antifluorite Mg₂Ge (Fm3̄m) by DFT (PBE) → K0 50 GPa [experiment: bulk modulus = 54.6 GPa (single crystal, from measured single-crystal elastic constants)]